Simulation summary

With r2SCAN, we obtain for Na2Lu4Si8PN17 in Cm an electronic part of the relative permittivity at the r²SCAN level of 4.41.
Calculations on Na1 O21 S1 V5 Zn5 in P1, no. 1 with r2SCANh yield an enthalpy of formation of -2.15 eV/atom.
Calculations on Mn6In2C3 in P42/m with r2SCAN yield an enthalpy of formation of -0.03 eV/atom.
With the study of adsorption in HSE06+D4 (starting from r2SCAN+rVV10's structures), we obtain for Li1 P1 Sc2 Se2(01-12) surface in P-3m1, no. 164 (slab: large) an energy of adsorption of CO from the D4-corrected HSE06 hybrid functional of -0.66 eV.
Calculations on O43 V28 in P2, no. 3 with r2SCAN yield an enthalpy of formation of -2.62 eV/atom.
Calculations on Hf5 La3 N10 Y2 in R3m, no. 160 with r2SCAN yield a Wulff shape elongation of 1, a flatness of the equilibrium crystal shape of 1.02, a percentage area of the main crystallographic form in the equilibrium habit of 94 %, an area-weighted mean surface energy from the Wulff construction of 1.28 J/m², a formation energy at a particle size of 5 nm of -1.691 eV/atom and an equilibrium morphology sphericity of 0.83.
Calculations on La5LuSi12N22 in P4nc with PBEsol ΔSCF, scaled to measurement yield an estimated energy of the first Ce³⁺ 4f–5d absorption band of 2.68 eV.
Calculations on Mg2 N6 Na1 Ta1 Zr2 in Fddd, no. 70 with r2SCAN yield a net magnetic moment μ of 0.00 μB/atom.
Calculations on V_O^0 in BaNiO3 (barium nickel trioxide) in Pnma, no. 62 with r2SCAN+U yield a vacancy-induced change in total magnetic moment of 0.00 Bohr magnetons.
With RPBE, we obtain for In1 Mg5 Pt6(001) surface in P4/mmm, no. 123 a DFT-RPBE adsorption energy E_ads of H of 0.00 eV.
Calculations on I7 Nb3 Te1 in P3m1, no. 156 with r2SCAN+rVV10 yield an elastic shear modulus of 18 GPa and a Young's modulus (Y) of 44 GPa.
With PBE0, we obtain for ordered Ba2.5Sr0.5MgSi2O8 in P2/c, no. 13 an enthalpy of formation of -3.06 eV/atom.
With r2SCAN+rVV10, we obtain for ZrTe2 in P-3c1 a net magnetic moment μ of 0.00 μB/atom.
Calculations on Cs1 Hf5 In12 Sc13 Se36 in P2/m, no. 10 with r2SCAN+rVV10 yield an area-weighted mean surface energy from the Wulff construction of 0.24 J/m², a percentage area of the main crystallographic form in the equilibrium habit of 73 % and a flatness of the equilibrium crystal shape of 4.71.
Calculations on LiAl5As4TeSe in Pmc21 with r2SCAN+rVV10 yield a calculated smallest direct gap of 2.19 eV.
With r2SCAN, we obtain for Be2 Ca1 N2 in P4/mbm, no. 127 a bulk elastic modulus of 120 GPa.
Calculations on TlAlO2 in R-3m with r2SCAN yield a net magnetic moment μ of 0.00 μB/atom.
Calculations on Al1 Ge3 Ti2(001) surface in Amm2, no. 38 (slab: large) with RPBE yield a DFT-RPBE adsorption energy E_ads of H of 0.39 eV, a DFT-RPBE adsorption energy E_ads of N of 0.14 eV and a difference in energy of adsorption (H minus N) at the GGA-RPBE level of 0.25 eV.
Calculations on Ge1 Th1 in Fm-3m, no. 225 with PBEsol yield a crystal density of 9.31 g/cm3, an energy relative to competing phases of -39 meV/atom and a N(EF) of 0.32 per eV per atom. As measured, it has a density of 9.17 g/cm³ (theoretical).
With r2SCAN+rVV10, we obtain for As2 Ba2 Ca8 Cs3 Ge4 in I4/mmm, no. 139 a crystal density of 3.48 g/cm3, an energy relative to competing phases of 38 meV/atom, an atomisation energy per atom of 3.23 eV/atom and a N(EF) of 0.06 per eV per atom.
With r2SCAN+rVV10, we obtain for Bi1 Pb31 Te32 in Pm-3m, no. 221 a crystal density of 8.14 g/cm3, an energy relative to competing phases of 11 meV/atom, an atomisation energy per atom of 3.26 eV/atom and a N(EF) of 0.15 per eV per atom.
With r2SCAN, we obtain for Bi4 N9 Ti12 in C2/m, no. 12 a net magnetic moment μ of 0.00 μB/atom.
Calculations on C6 Re1 W5 in P-62m, no. 189 with r2SCAN yield an average volume per atom of 10.3 Å³ per atom.
Calculations on As1 Ba2 La1 O8 Zr3 in Pmma, no. 51 with r2SCAN yield an average volume per atom of 16.4 Å³ per atom.
With r2SCAN, we obtain for Ir1 Se1 Si1 in P21/c, no. 14 an enthalpy of formation of -0.53 eV/atom.
Calculations on Ti2TaB4Bi in Pmmn with r2SCAN+rVV10 yield an average volume per atom of 12.4 Å³ per atom.
With r2SCAN+rVV10, we obtain for a neutral Te vacancy in CdBeTe2 in Pna21 a vacancy-induced change in total magnetic moment of 0.00 Bohr magnetons.
With r2SCAN, we obtain for Ni3 Y1 in P-4m2, no. 115 an average volume per atom of 14.1 Å³ per atom. Experiment gives Ni3 Y1 (R-3m) a volume of 14.57 Å³/atom (diffraction).
Calculations on Hf6 O13 Sn1 in P-1, no. 2 with r2SCAN yield an average volume per atom of 12.2 Å³ per atom.
Calculations on Ga1 Ge1 Te2 Th2 in Immm, no. 71 with r2SCAN yield an enthalpy of formation of -1.06 eV/atom.
With r2SCAN+U, we obtain for Ba2 F1 Fe2 La1 O6 in P4/nmm, no. 129 an area-weighted mean surface energy from the Wulff construction of 0.59 J/m², a percentage area of the main crystallographic form in the equilibrium habit of 58 %, a flatness of the equilibrium crystal shape of 3.02, a Wulff shape elongation of 1 and a formation energy at a particle size of 5 nm of -2.773 eV/atom.
With HSE06, we obtain for Al6 Cu3 Li3 S13 Se1 Zn2 in P2, no. 3 a calculated bandgap of 3.08 eV.